A free-standing 2D crystal of diantimony tritelluride was studied in LAK, where its ionization energy equals 5.0 eV.
A neutral Hf vacancy in a sheet of hafnium(IV) oxide (36-atom cell) was studied in LDA, where its total magnetization of the cell equals 4 μB and its maximum site-projected spin moment equals 0.405 μB.
Within vdW-DF-cx, the (001) surface of B20 NiSi [P213] (6.8 Å film) is found to have an electron work function of 4.6 eV. Experiment gives NiSi (Pnma) a work function of 4.82 eV.
Within PBE, Zn2GeSiN4 [P21] (remark: doubtful: it includes the strain energy of another functional's geometry) is found to have a formation enthalpy of -0.5 eV atom⁻¹.
Cs2Cd2I5Br [I4/mmm] was studied in PBEsol, where its formation enthalpy equals -1.2 eV atom⁻¹.
Within mBJ, a C substitutional on N (next to 2 Ge and 2 Si) in Ge3Si3N8 [#166] (12.5% C) is found to have a total magnetization of the cell of 1 μB and a maximum site-projected spin moment of 0.365 μB.
Within PBE+D3(BJ), a free-standing 2D crystal of δ-gallium monoselenide [#186] (4 layers) is found to have an ionization energy of 5.2 eV. In experiments on GaSe (phase not stated), the ionisation energy is 5.4 eV.
Within PBE, ZrHfO4(010) surface [#59] (3.5 Å film) is found to have an ionization energy of 6.3 eV.
BaNaP6 [#8] was studied in PBE, where its near-Fermi-level density of states (DOS, window half-width ≈ 0.4 eV) equals 0.208 states/eV per atom.
Within r2SCAN+rVV10, ZrTi3N4 [#221] is found to have a near-Fermi-level density of states (DOS, window half-width ≈ 0.4 eV) of 0.422 states/eV per atom.
Within PBEsol, Ca4TeSe3 [#221] is found to have a cell volume per atom of 27 Å^3/atom.
Within PBEsol, beta-nickel sulphide(11-20) surface (14.1 Å film) is found to have an E_surf of 0.8 J/m².
Within RPBE, TaNb5N6(10-10) surface [#189] (13.3 Å film) (remark: doubtful: it includes the strain energy of another functional's geometry) is found to have an E_surf of 2.8 J/m².
Within LDA, a neutral Se vacancy in dilithium selenide [#71] (under +0.5% of biaxial strain in the (110) plane, 24-atom cell, Li-rich) (remark: doubtful: it includes the strain energy of another functional's geometry) is found to have a formation energy of 0.7 eV.
Within HSE06, Pb substituting for Al in Ga3AlN2P2 [P3m1] (1 in 4) is found to have a total magnetization of the cell of 1 μB and a maximum site-projected spin moment of 0.151 μB.
Within PBEsol, HfTiSi4(001) surface [#13] (4.2 Å film) is found to have an electron work function of 3.7 eV.
Within HSE06@PBE, a free-standing 2D crystal of HfSSe [#12] (1 layer) is found to have a calculated lowest direct bandgap of 1.509 eV.
Within HSE06@PBE, alpha-PbO2-type tin(IV) oxide(001) surface (5.3 Å film) is found to have a calculated lowest direct bandgap of 2.158 eV. Experiment gives SnO2 (Pbcn) a band gap of 3.74 eV (film, optical transmission).
A neutral Sb vacancy in Al3AsSb2 [Imm2] (30-atom cell, from the pure elements) was studied in MACE-MPA-0+D3(BJ) (machine-learned potential), where its formation energy equals 2.7 eV.
Within LDA, Ta2Mo2S7Te [#8] (remark: doubtful) is found to have a near-Fermi-level density of states (DOS, window half-width ≈ 0.4 eV) of 0.429 states/eV per atom.
The (010) surface of In4AlP3Sb2 [Cm] (8.5 Å film) was studied in r2SCAN+D3(BJ)-ATM, where its calculated energy gap equals 1.4 eV.
L12 Pt3Al(111) surface (6.7 Å film) was studied in RPBE, where its near-Fermi-level density of states (DOS, window half-width ≈ 0.2 eV) equals 0.914 states/eV per atom.
Within HSE06, B1 muriate of potash is found to have a calculated energy gap of 6.7 eV. In experiments on KCl (Fm-3m), the band gap is 8.5 eV (NaCl structure, approximate value).
Sn2PbSiGe4 [#6] was studied in PBEsol, where its near-Fermi-level density of states (DOS, window half-width ≈ 0.4 eV) equals 0.136 states/eV per atom.